DFT results

- Rb₃MgH₅ (I4/mcm): DFT (r2SCAN) field gradient Vzz (Mg) -0.66 ×10²¹ V/m², field gradient's asymmetry (Mg) 0.00, quadrupole coupling size (Mg) 3.16 MHz, highest NQR line (Mg) 0.947 MHz
- La₈Ge₅S (I4̄): DFT (r2SCAN) bulk modulus 53 GPa
- Fr₂CoF₅ (Pmmm): r2SCAN+U nearest neighbours (Co–F) 1.89 Å, nearest neighbours (Fr–F) 3.15 Å
- EuVO4 (I41/a): DFT (r2SCAN) energy above hull 12 meV/atom, cohesive energy 6.01 eV/atom, density 5.99 g/cm³
- NbMo6Cr (Amm2): DFT (r2SCAN) volume 15.5 Å³ per atom
- C12H15N3S (P-1): r2SCAN+rVV10 electron density of states mass 2.0 m_e, effective density of conduction states at 300 K 6.9e+19 per cm³, distance to the next conduction band 0.52 eV, hole mass 11 m_e, hole density of states mass 5.9 m_e, effective density of valence states at 300 K 3.6e+20 per cm³
- SrCa₅Bi₆ (P2/m): r2SCAN+rVV10 field gradient Vzz (Sr) 2.50 ×10²¹ V/m², field gradient's asymmetry (Sr) 0.86, quadrupole coupling size (Sr) 18.4 MHz, highest NQR line (Sr) 2.88 MHz
- Ba₄BiSbN (I4mm): r2SCAN+rVV10 states at the Fermi level per eV per atom of its element (Ba 5d) 0.12, states at the Fermi level per eV per atom of its element (Bi 6s) 0.002, states at the Fermi level per eV per atom of its element (Bi 6p) 1.11, states at the Fermi level per eV per atom of its element (Sb 5s) 0.004, states at the Fermi level per eV per atom of its element (Sb 5p) 0.87, states at the Fermi level per eV per atom of its element (N 2p) 0.49
- In₄GaSn (C2/m): DFT (r2SCAN) interband ε2 (3 eV) 8.8, interband ε2 (5 eV) 1.9
- La2NiRu2 (Immm): DFT (r2SCAN) formation energy -0.19 eV per atom
- B1 lead monotelluride: hybrid DFT (HSE06) computed band gap 1.15 eV [lab value: band gap = 0.19 eV (rock salt, 4 K, earlier experiment)]
- Na₄Ra₃P₄ (Immm): hybrid DFT (HSE06) computed band gap 0.97 eV
- Sc₃CrS₆ (R3̄): DFT (r2SCAN) nearest neighbours (Cr–S) 2.43 Å, nearest neighbours (Sc–S) 2.55 Å
- K₃In(IO₃)₆ (P1̄): DFT (r2SCAN) volume 16.8 Å³ per atom [lab value: volume = 16.76 Å³/atom (293 K, diffraction)]
- SrAu₃In₄ (P4/mmm): DFT (r2SCAN) unscreened plasma energy of free electrons 6.04 eV, least unscreened plasma energy over polarisations 4.80 eV, lowest plasmon 9.98 eV, plasmonic quality −ε1/ε2 at 633 nm 0.39, sunlight absorbed by an opaque piece 29 %, daylight through a 10 nm film 25 %
- AgBiF₅ (C2/c): hybrid DFT (HSE06) computed band gap 1.40 eV
- CdZnGa₄S₈ (P4̄): hybrid DFT (HSE06) computed least direct gap 3.40 eV, computed band gap with spin-orbit coupling 3.38 eV
- Cu₂GaAlO₂(AsO₄)₂ (P2₁): r2SCAN shifted to the HSE06 gap refractive index at 589 nm (at 38° from a) 1.66, refractive index at 589 nm (at 48° from c) 1.74, refractive index at 589 nm (along b) 1.77
- Tl₄SnS₃ (P4/ncc): r2SCAN+rVV10 electrons per atom (filled shells, S 3p) 4.6, band centre from the valence band top (filled shells, S 3p) -2.62 eV
- dicobalt trioxide (Pbcn): r2SCAN+U field gradient Vzz (Co) -1.95 ×10²¹ V/m², field gradient's asymmetry (Co) 0.53, quadrupole coupling size (Co) 19.8 MHz, highest NQR line (Co) 4.11 MHz
- Li4RhPdCd2 (P-4m2): DFT (r2SCAN) resistivity times mean free path along worst axis 14.8 ×10⁻¹⁶ Ω m²
- Sc2PdZn (P4/mmm): DFT (r2SCAN) states at the Fermi level per eV per atom of its element (Sc 3d) 0.77, states at the Fermi level per eV per atom of its element (Pd 4d) 0.16, states at the Fermi level per eV per atom of its element (Zn 3d) 0.015
- AgICl (C2/m): r2SCAN+rVV10 interband ε2 (3 eV) 0.54, interband ε2 (5 eV) 1.6
- Sr2GdIrO6 (P21/c): DFT (r2SCAN) electrons per atom (filled shells, O 2p) 5.0, band centre from the Fermi level (filled shells, O 2p) -3.65 eV
- TiNiIr (P6₃/mmc): DFT (r2SCAN) states at the Fermi level 0.60 per eV per atom
- CaY₂Ir₉ (R3̄m): DFT (r2SCAN) mean Bader basin volume (Ca) 12.3 Å³, mean Bader basin volume (Y) 14.1 Å³, mean Bader basin volume (Ir) 18.9 Å³
- RaVSi2O7 (I4/mmm): r2SCAN+U mean Bader charge (Ra) 1.73 e, mean Bader charge (V) 2.12 e, mean Bader charge (Si) 3.34 e, mean Bader charge (O) -1.51 e
- Cu₂Sn₃ (P6₃/mmc): DFT (r2SCAN) electrons per atom (filled shells, Cu 3d) 9.7, band centre from the Fermi level (filled shells, Cu 3d) -3.60 eV, electrons per atom (filled shells, Sn 5s) 1.6, band centre from the Fermi level (filled shells, Sn 5s) -7.16 eV, electrons per atom (filled shells, Sn 5p) 2.7, band centre from the Fermi level (filled shells, Sn 5p) -3.54 eV
- Sr15Pd5O24 (R32): DFT (r2SCAN) energy above hull 20 meV/atom, cohesive energy 4.94 eV/atom, density 5.79 g/cm³
- Y₃RhIr₂InSn₂ (Amm2): DFT (r2SCAN) states at the Fermi level per eV per atom of its element (Y 4d) 0.84, states at the Fermi level per eV per atom of its element (Rh 4d) 0.54, states at the Fermi level per eV per atom of its element (Ir 5d) 0.52, states at the Fermi level per eV per atom of its element (In 5s) 0.029, states at the Fermi level per eV per atom of its element (In 5p) 0.85, states at the Fermi level per eV per atom of its element (Sn 5s) 0.033
- TlUCl₄ (C2/c): r2SCAN+U electron mass (along c) 0.11 m_e
- TaMoB₂ (Amm2): DFT (r2SCAN) permittivity at 633 nm (ε1) 0.04, permittivity at 633 nm (ε2) 17